First-principles data

Formula & Space group & System & Theory & Remark & Result & experiment \\
\hline
monoclinic BaSr$_{2}$Mg$_{3}$O$_{6}$ & No. 5 & - & DFT-HSE06 & - & a 10.02 Å; cell parameter along the b axis 5.735 Å; unit-cell parameter c 6.602 Å; D$_{calc}$ 4.216 g cm⁻³; ⟨d$_{NN}$⟩ 2.090 Å; β (conventional cell) 90.86 deg & - \\
orthorhombic Pd$_{2}$Pt$_{6}$Zr & No. 44 & - & vdW-DF-cx & - & average DOS within approximately ±0.2 eV of the Fermi level 0.900 states/eV per atom & - \\
rhombohedral IrRu$_{6}$ & No. 166 & - & DFT-PBEsol & - & heat of formation 0.08 eV/atom & - \\
Ga2NP & Pmn21 & - & sX-LDA & - & volume 15.1 Å³/atom & - \\
tetragonal Li$_{5}$PTe & No. 123 & - & DFT (LDA) & - & calculated band gap 1.06 eV & - \\
orthorhombic VCrB$_{2}$ & No. 38 & +2.25% isotropic strain within the (001) plane & SCAN+rVV10 & - & average DOS within approximately ±0.2 eV of the Fermi level 0.530 states/eV per atom; mean Fermi velocity ⟨v$_{F}$⟩ 3.592 10⁵ m/s & - \\
trigonal HfGeSi$_{2}$O$_{8}$ & No. 143 & -1.6% isotropic strain within the (0001) plane & DFT-r2SCAN & - & a 5.195 Å; unit-cell parameter c 9.292 Å; D$_{calc}$ 3.328 g cm⁻³; ⟨d$_{NN}$⟩ 1.650 Å; shortest Hf nearest-neighbour distance 1.924 Å; longest center-to-vertex distance in the Hf coordination polyhedron 1.938 Å & - \\
orthorhombic Ni$_{3}$Ag & No. 25 & - & DFT-PBEsol & - & orbital contribution to the magnetic moment of the most magnetic element 0.051 μB & - \\
orthorhombic PbH$_{3}$BrClF & No. 62 & P = 2 GPa & SOGGA11 & - & hole effective mass m$_{h}$* harmonically averaged over directions 1.964 m0 & - \\
monoclinic SrCu$_{2}$NiF$_{8}$ & No. 10 & - & DFT-r2SCAN & not the ground state; doubtful: it includes the strain energy of another functional's geometry & heat of formation -2.45 eV/atom & - \\
monoclinic Ag$_{2}$CoAu$_{9}$ & No. 12 & - & DFT-HSE06 & - & calculated band gap 0.00 eV & - \\
rhombohedral Sc$_{3}$Ag$_{3}$VS$_{8}$ & No. 166 & - & DFT-HSE06 & doubtful & heat of formation -1.28 eV/atom & - \\
tetragonal Mn$_{6}$ZnGeN$_{2}$ & No. 123 & - & MACE-MPA-0 (machine-learned potential) & - & C44 64.81 GPa; Voigt-Reuss-Hill Poisson ratio ν$_{VRH}$ 0.267; longitudinal sound speed in the polycrystalline material 5.428 km/s; aggregate shear-wave velocity V$_{S}$ 3.062 km/s; Debye temperature Θ$_{D}$ from the average sound velocity 454.4 K & - \\
triclinic C$_{6}$Al$_{2}$Cl$_{10}$N$_{2}$S$_{4}$ & No. 2 & P = 0.5 GPa & r²SCAN+D4 & doubtful & hole effective mass m$_{h}$* harmonically averaged over directions 2.917 m0 & - \\
Cu2CdSiS4 & Pmn21 & - & DFT-r2SCAN & - & volume 19.1 Å³/atom & volume = 19.24 Å³/atom (diffraction) \\
tetragonal SrPd$_{2}$Pb$_{2}$ & No. 129 & - & DFT-HSE06 & - & heat of formation -0.63 eV/atom & - \\
L12 TiCo$_{3}$ & - & +0.8% axial strain in the [111] direction & DFT-r2SCAN & doubtful & average DOS within approximately ±0.2 eV of the Fermi level 0.819 states/eV per atom; mean Fermi velocity ⟨v$_{F}$⟩ 2.809 10⁵ m/s; spin polarisation in the vicinity of the Fermi level -92.73 %; largest atomic spin magnetic moment 1.292 μB; strain energy E$_{s}$ 0.785 meV per atom; uniaxial stress (+ tensile, − compressive) 2.700 GPa & - \\
triclinic C$_{14}$H$_{12}$N$_{2}$O$_{4}$ & No. 2 & +1.6% biaxial (001) strain at constant perpendicular cell length & r²SCAN+rVV10 & - & strain energy E$_{s}$ 0.777 meV per atom; mean in-plane stress σ$_{∥}$ (positive = tensile) 0.864 GPa & - \\
KScIn2Br6 & R3 & - & OFR2 & doubtful & electron effective mass 2.94 m0 & - \\
tetragonal Cs$_{2}$UO$_{4}$ & No. 139 & - & HISS+SOC & - & calculated min. direct gap 4.465 eV & - \\
tetragonal TiRhPtZn & No. 119 & - & MACE-MPA-0 (machine-learned potential) & - & volume 14.7 Å³/atom & - \\
tetragonal CoNi$_{3}$Ge$_{2}$ & No. 99 & - & PET-OMat-S (machine-learned potential) & - & lowest ω$_{opt}$(Γ) (< 0 if imaginary) 95.70 cm-1 & - \\
rhombohedral Tl$_{3}$AsS$_{3}$ & No. 160 & - & DFT-PBEsol & - & volume 25.7 Å³/atom & volume = 26.41 Å³/atom (diffraction) \\
cubic ZrRuOsAl & No. 216 & - & DFT-PBEsol & - & volume 15.2 Å³/atom & - \\